Simulation summary

Compound  Space group  System  Functional  Cell volume per atom [Å^3/atom]  measured
Pt2Sn3Te3  R-3  -  r²SCAN  27.5  -
cubic Rb2KInF6  -  -  r²SCAN  19.0  volume 18.78 Å³/atom (298 K, diffraction)
LiPbGaF6  P312  -  r2SCANh  13.4  -
K10Nb10V6O45  P-3m1  -  r2SCAN+rVV10  14.5  -
Sr2AgZn2P3  P6_3/mmc  -  r²SCAN  21.8  -
Hf3TiO8  Fmm2  -  r2SCANh  10.8  -
AlTaO4  P2/c  -  GGA-PBE  10.3  AlTaO4 (C2/m): volume 11.73 Å³/atom (diffraction)
BaAgSb2  P4/nmm  -  r²SCAN  31.1  -
VReSi2As2  P2_1/m  spin-unpolarized  r²SCAN  15.3  -
U3Ir4Ge4  Immm  -  r²SCAN  19.0  -
Li6NI3  I4/m  -  r²SCAN  21.6  -
NdMnReO6  Pc  -  r2SCAN+U  13.2  -
CuMg3AlS5  P3m1  -  HSE  18.1  -
Ac2MnPdO6  C2/m  -  r2SCAN+U  13.1  -
LuMgPd  P-62m  -  r²SCAN  20.6  -
NaCdSbS4  I-4  -  r²SCAN  26.8  -
antifluorite Rb2Se  Fm-3m  -  r2SCAN+rVV10  42.3  volume 42.97 Å³/atom (diffraction)
FeGa2Se4  I-42m  -  r²SCAN  24.3  -
KAuSe  Cmcm  -  GGA-PBE  32.5  volume 29.27 Å³/atom (diffraction)
NiFeF6  P2_1/c  -  r2SCAN+U  11.9  -
Ti4WSi3  I4/mcm  -  GGA-PBE  15.2  -
KScV3O5  Pm  -  r2SCAN+U  11.5  -
K3CoFeO5  P1  -  r2SCAN+U  17.8  -
Hf4TaNb3O18  P1  -  r2SCAN+rVV10  10.2  -